First-principles data

Q: What does PBEsol give for Mn4OsGa (space group C2/m) (remark: doubtful)?
A: The volume per atom is 12.1 A^3/atom.

Q: What does PBEsol give for W6Cu7 (space group R-3m)?
A: The volume per atom is 13.1 A^3/atom.

Task: estimate the r2SCAN result for orthorhombic Hg₂Pb₃S₄Te (space group #44).
Answer: volume per atom 33.6 A^3/atom

Task: estimate the rev-vdW-DF2 result for trigonal VSnTiS₆ (space group #163) (remark: doubtful).
Answer: volume per atom 19.7 A^3/atom

Task: estimate the PBEsol result for Sc2InSe (space group R-3m) (+3% uniaxial strain along [11-20]).
Answer: volume per atom 21.9 A^3/atom

Q: What does r²SCAN+rVV10 give for trigonal SnWZrS₆ (space group #156)?
A: The volume per atom is 21.2 A^3/atom.

Q: What does PET-MAD-S 1.6 (machine-learned potential) give for tetragonal CuPt₅P (space group #123) ([100] axis strained uniaxially by +2.4%)?
A: The volume per atom is 14.9 A^3/atom.

Q: What does MACE-MPA-0 (machine-learned potential) give for tetragonal SnWCa₄O₈ (space group #123)?
A: The volume per atom is 14.0 A^3/atom.

Task: estimate the HSE06 result for orthorhombic MnSe₂ (space group #65).
Answer: volume per atom 21.8 A^3/atom
In the lab, MnSe2 (Pa-3) shows a volume of 22.02 Å³/atom (diffraction).

Q: What does r2SCAN give for monoclinic Sn₄Cu₂Ag (space group #12)?
A: The volume per atom is 21.1 A^3/atom.

Task: estimate the PET-MAD-S 1.6+D3(BJ) (machine-learned potential) result for monoclinic C₁₀H₁₀F₆IN₂P (space group #12).
Answer: volume per atom 12.0 A^3/atom
Experimentally, it has a volume of 12.43 Å³/atom (170 K, diffraction).

Q: What does r2SCAN give for rhombohedral Nb₄TaN₅ (space group #166)?
A: The volume per atom is 10.7 A^3/atom.